TiSiO4 (space group Cmmm) / PBEsol+U / lowest q = 0 optical phonon frequency ν_opt (minus sign if imaginary): 161.8 1/cm
B2 CoFe (space group Pm-3m), +1% biaxial strain in the (001) plane / MEAM (force field) / E(ε) − E(0): 1.122 meV atom⁻¹ / average in-plane stress (tensile positive): 1.568 GPa
orthorhombic perovskite BTO, biaxial ε∥ = -2.4%, (001) plane / DFT-PBEsol (remark: without LO-TO splitting) / top zone-centre optical mode: 548 1/cm; vs measured: unstrained BaTiO3 (Amm2): highest zone-centre phonon 532 cm⁻¹ (Raman scattering)
Sr2ZrTiO6 (space group P4/mmm) / optB86b-vdW (remark: doubtful: it includes the strain energy of another functional's geometry) / E_form: -3.45 eV/atom
Ir3Ge7 (space group Im-3m), uniaxial strain ∥ [001]: -1% / DFT-PBEsol / electronic DOS in a window of about ±0.4 eV centered on the Fermi energy: 0.196 states/eV per atom / E(ε) − E(0): 1.320 meV atom⁻¹ / axial stress under uniaxial loading (tensile positive): -2.446 GPa
MgZn2O3 (space group P3m1), biaxial ε∥ = +1.5%, (0001) plane / rigid-ion Morse (force field) / E(ε) − E(0): 2.416 meV atom⁻¹ / average in-plane stress (tensile positive): 2.069 GPa
ordered Sn0.25Si0.25Ge0.5 (space group Fmm2), biaxial ε∥ = +2%, (001) plane / GFN1-xTB (tight binding) / cell volume per atom: 26.9 A^3/atom
ordered Ga0.5Al0.5P0.5Sb0.5 (space group I2_12_12_1), [100], [001] shear strain component = +5.4% / rSCAN / calculated Eg (direct): 0.625 eV
Fe3NiB2 (space group Cmcm), -2% biaxial strain in the (001) plane / DFT-r2SCAN / unit-cell edge length a: 6.967 Å / b-axis length: 7.120 Å / unit-cell parameter c: 4.260 Å / crystallographic density Dx: 7.790 g/cm³ / average nearest-neighbor distance: 2.118 Å / shortest bond length from Fe to its first coordination sphere: 2.142 Å
Mn3Ta2O8 (space group C2/c) / PBE+U / E_form: -2.77 eV/atom
HfWO5 (space group I4mm), at 8 GPa / DFT-r2SCAN / relative volume variation: -5.825 %
tetragonal STO (space group I4/mcm), uniaxial strain ∥ [001]: +2% / DFT-PBEsol (remark: without LO-TO splitting) / top zone-centre optical mode: 806 1/cm; vs measured: unstrained SrTiO3 (cubic perovskite, Pm-3m): highest zone-centre phonon 546 cm⁻¹ (earlier experimental reports)
FeSe (iron(II) selenide) (space group Fm-3m) / rev-vdW-DF2 (remark: not the ground state) / crystallographic density Dx: 6.791 g/cm³ / average nearest-neighbor distance: 2.545 Å / unit-cell edge length a: 5.090 Å / minimum distance from Fe to any other atom: 2.545 Å; vs measured: FeSe (P4/nmm): density 6.7 g/cm³ (300 K)
LaSbIn2O6 (space group P-3m1) / SCAN / calculated Eg (direct): 2.587 eV
hcp Y (space group P63/mmc) / DFT-PBEsol / lowest q = 0 optical phonon frequency ν_opt (minus sign if imaginary): 89.70 1/cm
Ni4PtGe3 (space group Pm) / DFT (LDA) / cell volume per atom: 12.5 A^3/atom